Crystal, Symmetry, System, Method, Remark, Result, experiment
Mn2Pd5Al, Pbam, -, DFT-r2SCAN, -, modulus of rigidity (G) 62 GPa; elastic modulus (E) 164 GPa, -
cubic perovskite BZO, -, -, DFT-HSE06, -, V/N 14.7 Å³ per atom, volume 14.73 Å³/atom (diffraction)
CuNiAsO4, P-1, -, r2SCAN+U, -, total magnetic moment per atom 0.00 μB/atom, -
CaGaN, P4/nmm, -, r2SCAN+rVV10, -, mass density 4.37 g/cm³; energy above the convex hull of competing phases -9 meV atom⁻¹; E_coh 4.25 eV per atom; DOS at E_F 0.14 per eV per atom, "CaGaN (phase not stated): density 4.268 g/cm³ (tetragonal, X-ray density)"
Ga2AlP3, P3m1, -, DFT-r2SCAN, -, total magnetic moment per atom 0.00 μB/atom, -
Ca4IrSn12, Im-3m, -, DFT-r2SCAN, -, modulus of rigidity (G) 11 GPa; elastic modulus (E) 32 GPa, -
Ti4Ta3Tc9, Pm-3m, NSP calculation, DFT-r2SCAN, -, E_form -0.54 eV per atom, -
Y2BiSb(10-14) surface, R-3m, slab: large, DFT-r2SCAN, -, r²SCAN ΔE_ads(H) 0.83 eV; r2SCAN-calculated adsorption energy E_ads for CO -0.68 eV; E_ads(H) − E_ads(CO) (r²SCAN) 1.51 eV, -
ordered MgSe0.5S0.5, Pnma, -, SCAN, -, total magnetic moment per atom 0.00 μB/atom, -
Hg2CdZn2Be3Te8, P-4, (001) surface, r2SCAN+rVV10, -, surface formation energy 0.56 J/m2, -
CuAl3PN5(310) surface, C222_1, -, r2SCAN+rVV10, may be polar, surface formation energy 2.62 J/m2, -
Ru2FeSn, Fm-3m, -, DFT-r2SCAN, -, total magnetic moment per atom 1.09 μB/atom, "saturation moment per atom 0.825 μB (Heusler, 77 K, in a field of 7 kOe)"